First-principles data

Crystal & Theory & Atomic volume [A^3/atom] & measured \\
\hline
Ge & DFT-LDA & 22.2 & volume = 22.63 Å³/atom (298 K, diffraction) \\